Computed values

crystal; symmetry; system; functional; remark; result; experiment
Sr₂PtP; Amm2, no. 38; -; r2SCAN meta-GGA; -; "electron-phonon interaction constant lambda 0.704; electron mean free path at 300 K 2.802 nm"; -
NbCu; Cmcm, no. 63; -; r2SCAN meta-GGA; -; "electron-phonon interaction constant lambda 0.767; electron mean free path at 300 K 3.361 nm"; -
PtAg₂Cu; Cmmm, no. 65; constrained to the PtPd₂Cu lattice; r2SCAN meta-GGA; -; "electron-phonon interaction constant lambda 0.125; electron mean free path at 300 K 37.11 nm"; -
ScPdZn; Cmcm, no. 63; -; r2SCAN meta-GGA; -; "electron-phonon interaction constant lambda 0.351; electron mean free path at 300 K 7.874 nm"; -
Ca₂Ga₃Zn; Cm, no. 8; -; DFT (PBEsol); -; "electron-phonon interaction constant lambda 0.365; electron mean free path at 300 K 7.998 nm"; -
MgHfIrZn; F-43m; -; r2SCAN meta-GGA; -; "electron-phonon interaction constant lambda 0.502; electron mean free path at 300 K 4.294 nm"; -
TaZrC2; Pmmn; on the lattice of TaNbC2; DFT (PBEsol); -; "electron-phonon interaction constant lambda 0.457; electron mean free path at 300 K 8.473 nm"; -
Ba; Im-3m; -; DFT (PBEsol); -; "electron-phonon interaction constant lambda 0.273; electron mean free path at 300 K 9.168 nm"; -
orthorhombic osmium diboride; Pmmn, no. 59; ε_biax = +2% in the (001) plane, all other strains zero; r2SCAN meta-GGA; -; "electron-phonon interaction constant lambda 0.559; electron mean free path at 300 K 5.596 nm"; unstrained OsB2 (orthorhombic, Pmmn): electron–phonon coupling constant 0.41 (ceramic, by McMillan's formula, heat capacity and Tc)
Sr₂Pt₂Al; Immm, no. 71; constrained to the Sr₂Pt₂Sn lattice; DFT (PBEsol); -; "electron-phonon interaction constant lambda 0.296; electron mean free path at 300 K 10.59 nm"; -
ordered Hf₁.₅Ti₀.₅CN; Pmm2, no. 25; constrained to the Hf₃ZrC₂N₂ lattice; DFT (PBEsol); -; "electron-phonon interaction constant lambda 0.394; electron mean free path at 300 K 7.974 nm"; -
CoInSb; F4̄3m, no. 216; -; r2SCAN meta-GGA; -; "electron-phonon interaction constant lambda 0.408; electron mean free path at 300 K 6.440 nm"; -
CuGaGe; F4̄3m, no. 216; -; r2SCAN meta-GGA; -; "electron-phonon interaction constant lambda 0.590; electron mean free path at 300 K 9.297 nm"; -
Ag₃Sn; Pmm2, no. 25; -; DFT (PBEsol); -; "electron-phonon interaction constant lambda 0.357; electron mean free path at 300 K 14.50 nm"; -
molybdenum diphosphide; Cmc2₁, no. 36; applied [001]–[010] shear of +4.5%; DFT (PBEsol); doubtful; "electron-phonon interaction constant lambda 0.181; electron mean free path at 300 K 15.88 nm"; -
TaAl5; Cm; -; r2SCAN meta-GGA; -; "electron-phonon interaction constant lambda 0.371; electron mean free path at 300 K 11.01 nm"; -
SrMg; Pm3̄m, no. 221; -; r2SCAN meta-GGA; -; "electron-phonon interaction constant lambda 0.317; electron mean free path at 300 K 8.440 nm"; -
TaRhRu2; I-4m2; -; DFT (PBEsol); doubtful; electron-phonon interaction constant lambda 0.581; -
IrPtAl₄; C2/m, no. 12; -; r2SCAN meta-GGA; -; "electron-phonon interaction constant lambda 0.853; electron mean free path at 300 K 7.225 nm"; -
ordered Ti₀.₅Hf₀.₅Si; Pmc2₁, no. 26; constrained to the TiNbSi₂ lattice; DFT (PBEsol); -; "electron-phonon interaction constant lambda 0.119; electron mean free path at 300 K 18.11 nm"; -
La4SiSeS2; P2/m; on the lattice of Y4SiSeS2; r2SCAN meta-GGA; -; "electron-phonon interaction constant lambda 0.265; electron mean free path at 300 K 10.27 nm"; -
HfNbN₂; Pmma, no. 51; -; r2SCAN meta-GGA; -; "electron-phonon interaction constant lambda 0.546; electron mean free path at 300 K 4.210 nm"; -
HfTiMoCu; F4̄3m, no. 216; -; r2SCAN meta-GGA; -; "electron-phonon interaction constant lambda 0.357; electron mean free path at 300 K 5.513 nm"; -
IrCoCu₂Al₄; Cmm2, no. 35; -; DFT (PBEsol); doubtful; "electron-phonon interaction constant lambda 0.145; electron mean free path at 300 K 58.36 nm"; -